First-principles data

Formula & Space group & System & Functional & Remark & Result & measured \\
\hline
Ag$_{2}$NiSnS$_{4}$ & #42 & - & DFT-PBEsol & - & net magnetic moment 0.00 μB/atom & - \\
Ba$_{2}$SrO$_{3}$ & #63 & at 6 GPa & PET-OMat-S (machine-learned potential) & - & volume 18.7 Å³/atom & - \\
ScMo$_{5}$ & #65 & - & DFT-r2SCAN & - & lattice constant a 4.464 Å; lattice constant b 9.681 Å; lattice constant c 4.500 Å; density 8.960 g/cm³; mean distance to the nearest neighbour 2.711 Å & - \\
ordered SnPtS$_{3.5}$Te$_{0.5}$ & #8 & - & r2SCAN+SOC & - & hole mass (harmonic mean over directions) 0.443 m_e & - \\
NbWC & #156 & - & DFT-r2SCAN & - & phonon-limited resistivity at 300 K 12.2 μΩ cm & - \\
ordered In$_{0.25}$Ga$_{0.75}$P$_{0.25}$Sb$_{0.75}$ & #156 & +1% uniaxial strain along [0001] & DFT-PBEsol & - & energy relative to the unstrained cell 0.869 meV/atom; uniaxial stress, positive in tension 1.046 GPa & - \\
NbS2 & P63/mmc & - & rVV10 & - & lowest optical phonon at the zone centre (negative if imaginary) 24.03 cm⁻¹ & - \\
Ti$_{2}$N$_{2}$O & #139 & - & vdW-DF3-opt1 & - & bulk modulus 179 GPa & - \\
Ta$_{2}$ZrSi$_{3}$C$_{6}$ & #156 & - & HSE12s & - & calculated band gap 0.00 eV & - \\
Cd$_{5}$Ag & #187 & - & r2SCAN+rVV10 & - & volume 19.9 Å³/atom & - \\
CsMgAgSe$_{2}$ & #67 & - & DFT-HSE06 & - & calculated band gap 3.06 eV & - \\
zirconium monotelluride & #62 & on the lattice of TiTe & PET-OMat-S (machine-learned potential) & without LO-TO splitting & highest zone-center phonon frequency 267 cm-1 & - \\
Hf$_{5}$ZrO$_{3}$ & #157 & - & DFT-HSE06 & - & lowest optical phonon at the zone centre (negative if imaginary) 102.2 cm⁻¹ & - \\
LiAgO$_{2}$ & #53 & - & DFT-HSE06 & - & calculated band gap 2.25 eV & - \\
Nb$_{6}$IrNi & #200 & - & DFT-r2SCAN & - & formation energy -0.28 eV/atom & - \\
Ba$_{2}$SeS$_{2}$ & #36 & - & WC & doubtful & hole mass (harmonic mean over directions) 0.541 m_e & - \\
LaCu2In3 & P6/mmm & - & MACE-MPA-0 (machine-learned potential) & - & formation energy -0.23 eV/atom & - \\
HfSnO$_{4}$ & #119 & -0.8% biaxial strain in the (110) plane & DFT-PBEsol & - & calculated band gap 3.20 eV & - \\
ordered AlP$_{0.25}$As$_{0.5}$Sb$_{0.25}$ & #115 & - & HISS & - & calculated smallest direct gap 1.903 eV & - \\
Mo$_{2}$ZrS$_{3}$Te$_{3}$ & #156 & - & rVV10 & - & lowest optical phonon at the zone centre (negative if imaginary) 19.20 cm⁻¹ & - \\
ordered Zr$_{2}$In$_{0.5}$Ga$_{0.5}$ & #97 & - & DFT-PBEsol & - & elastic constant C33 174.6 GPa; elastic constant C44 74.54 GPa; Drude plasma energy (mean over directions) 3.707 eV; Drude plasma energy (in the basal plane) 3.269 eV; Drude plasma energy (along c) 4.454 eV; resistivity times mean free path, ρλ (mean over directions) 13.50 10⁻¹⁶ Ω m² & - \\
VPtS$_{2}$Se$_{2}$ & #156 & - & MS2 & - & net magnetic moment 0.18 μB/atom & - \\
LaTiPt$_{2}$Zn & #119 & +1.5% biaxial strain in the (100) plane & DFT-HSE06 & - & volume 20.0 Å³/atom & - \\
CdAc$_{2}$O$_{4}$ & #139 & - & MACE-MPA-0 (machine-learned potential) & - & formation energy -2.61 eV/atom & - \\
HfNbN & #65 & - & DFT-PBEsol & - & volume 14.2 Å³/atom & - \\
La2Rh3Ni & R-3m & - & DFT-PBEsol & - & volume 17.5 Å³/atom & - \\
Hf$_{2}$ZrIr$_{6}$Pt$_{3}$ & #12 & +1.5% biaxial strain in the (001) plane, other dimensions held & DFT-HSE06 & - & calculated band gap 0.00 eV & - \\
Ga$_{3}$NSb$_{2}$ & #25 & - & DFT-r2SCAN & - & density 5.913 g/cm³; mean distance to the nearest neighbour 2.261 Å; lattice constant a 3.952 Å; lattice constant b 12.05 Å; lattice constant c 5.503 Å; mean distance from the Sb site to its 4 nearest neighbours 2.630 Å & - \\
SrHOBr & P3m1 & - & DFT-r2SCAN & - & calculated band gap 4.98 eV & - \\
NaCl-type zirconium monosulfide & - & - & PET-OMat-S (machine-learned potential) & - & volume 17.9 Å³/atom & ZrS (P4/nmm): volume 19.88 Å³/atom (diffraction) \\
Ti$_{2}$MnTl & #123 & - & DFT-HSE06 & doubtful: it relaxed to a cell whose proportions differ from the given one's by over 8% & calculated band gap 0.00 eV & - \\
RuNiAgAl$_{2}$ & #107 & +1.5% biaxial strain in the (001) plane & DFT-PBEsol & - & density of states within about 0.2 eV of the Fermi level 0.416 states/eV per atom; Drude plasma energy (mean over directions) 4.923 eV; Drude plasma energy (in the basal plane) 5.130 eV; Drude plasma energy (along c) 4.480 eV; resistivity times mean free path, ρλ (mean over directions) 11.70 10⁻¹⁶ Ω m²; resistivity times mean free path, ρλ (in the basal plane) 10.38 10⁻¹⁶ Ω m² & - \\